Calculated properties

Calculations on V4AuC2P (space group P-6m2) with r²SCAN yield a bulk resistivity at room temperature of 47 μΩ·cm.
With GGA-PBEsol, we obtain for Ti2PdZn (space group I4/mmm, no. 139) a bulk resistivity at room temperature of 24 μΩ·cm.
With GGA-PBEsol, we obtain for Nb3V (space group Cmcm, no. 63) a bulk resistivity at room temperature of 31 μΩ·cm.
Calculations on Hf2NbSi (space group P4/mmm, no. 123) (using the Hf2NbGa cell parameters) with GGA-PBEsol yield a bulk resistivity at room temperature of 35 μΩ·cm.
With GGA-PBEsol, we obtain for Ba2NiAgAs2 (space group P-6m2, no. 187) (remark: doubtful) a bulk resistivity at room temperature of 35 μΩ·cm.
With GGA-PBEsol, we obtain for BaV2P2 (space group I4/mmm, no. 139) a bulk resistivity at room temperature of 32 μΩ·cm.
Calculations on PtCoO2 (space group R-3m, no. 166) ([0001], [11-20] shear strain component = +1.5%) with GGA-PBEsol yield a bulk resistivity at room temperature of 4 μΩ·cm. When unstrained PtCoO2 (R-3m) is measured, the resistivity is 1.82 μΩ cm (in the basal plane, 295 K, ion-beam-patterned bars).
Calculations on Zr2CuB2 (space group Cmmm) with GGA-PBEsol yield a bulk resistivity at room temperature of 25 μΩ·cm.